1. GaAlSb2 (P-4m2), at 2 GPa: GGA-PBEsol lattice constant a 4.296 Å, lattice constant c 6.062 Å, density 5.049 g/cm³, mean distance to the nearest neighbour 2.626 Å, shortest distance from Ga to its first shell of neighbours 2.622 Å, longest distance from Ga to its first shell of neighbours 2.622 Å
2. epsilon-TaN (No. 189): GGA-PBEsol lattice constant a 5.178 Å, lattice constant c 2.897 Å, density 14.44 g/cm³, mean distance to the nearest neighbour 2.076 Å [expt.: a = 5.191, c = 2.906 Å (ε, hexagonal), density = 14.1 g/cm³ (hexagonal, directly measured, not X-ray density)]
3. B2PSb (P-4m2), at 6 GPa: GGA-PBEsol lattice constant a 3.384 Å, lattice constant c 4.854 Å, density 5.209 g/cm³, mean distance to the nearest neighbour 2.035 Å, shortest distance from Sb to its first shell of neighbours 2.190 Å, longest distance from Sb to its first shell of neighbours 2.190 Å
4. B2NP (P3m1), at 1.5 GPa: r²SCAN lattice constant a 2.883 Å, lattice constant c 4.848 Å, density 3.168 g/cm³, mean distance to the nearest neighbour 1.693 Å, shortest distance from N to its first shell of neighbours 1.598 Å, longest distance from N to its first shell of neighbours 1.737 Å
5. tetragonal CsO2 (I4/mmm), +2% biaxial strain in the (110) plane: r²SCAN lattice constant a 4.400 Å, lattice constant c 7.385 Å, density 3.831 g/cm³, mean distance to the nearest neighbour 1.896 Å, shortest distance from O to its first shell of neighbours 1.330 Å, longest distance from O to its first shell of neighbours 1.330 Å [expt.: unstrained CsO2 (I4/mmm): a = 4.459, c = 7.332 Å (290 K, time-of-flight neutron powder diffraction); unstrained CsO2 (tetragonal, I4/mmm): density = 3.8 g/cm³ (X-ray density, powder X-ray diffraction)]
6. rhombohedral CdInAlO₄ (No. 160): GGA-PBEsol lattice constant a 3.313 Å, lattice constant c 26.96 Å, density 6.185 g/cm³, mean distance to the nearest neighbour 1.995 Å
7. tetragonal Hf₂TiN₃ (No. 139): GGA-PBEsol lattice constant a 3.124 Å, lattice constant c 13.26 Å, density 11.47 g/cm³, mean distance to the nearest neighbour 2.167 Å
8. orthorhombic CdS (No. 36): GGA-PBEsol lattice constant a 4.130 Å, lattice constant b 7.151 Å, lattice constant c 6.721 Å, density 4.834 g/cm³, mean distance to the nearest neighbour 2.525 Å, mean distance from S to its 4 nearest neighbours 2.526 Å [expt.: CdS (P63mc): density = 4.8 g/cm³ (Ag-activated scintillator)]
9. L12 ScGa₃ (No. 221): GGA-PBEsol lattice constant a 4.052 Å, density 6.345 g/cm³, mean distance to the nearest neighbour 2.865 Å, shortest distance from Sc to its first shell of neighbours 2.865 Å, longest distance from Sc to its first shell of neighbours 2.865 Å [expt.: a = 4.092 Å (cubic AuCu3-type, powder X-ray diffraction)]
10. tetragonal Zn₂SeTe (No. 115), -1.2% biaxial strain in the (001) plane: GGA-PBEsol lattice constant a 4.096 Å, lattice constant c 5.917 Å, density 5.643 g/cm³, mean distance to the nearest neighbour 2.495 Å, shortest distance from Se to its first shell of neighbours 2.463 Å, longest distance from Se to its first shell of neighbours 2.463 Å
11. Ti (P6/mmm), -0.5% uniaxial strain along [1-100]: GGA-PBEsol lattice constant a 4.500 Å, lattice constant c 2.801 Å, density 4.837 g/cm³, mean distance to the nearest neighbour 2.661 Å, shortest distance from Ti to its first shell of neighbours 2.591 Å, longest distance from Ti to its first shell of neighbours 2.959 Å [expt.: unstrained Ti (hexagonal, P63/mmc): density = 4.507 g/cm³ (298 K); unstrained Ti (ω, hP2, P6/mmm): a = 4.625, c = 2.813 Å (metastable, decompressed)]
12. AlBAs2 (R3m): GGA-PBEsol lattice constant a 3.678 Å, lattice constant c 18.61 Å, density 4.287 g/cm³, mean distance to the nearest neighbour 2.180 Å, shortest distance from As to its first shell of neighbours 2.073 Å, longest distance from As to its first shell of neighbours 2.464 Å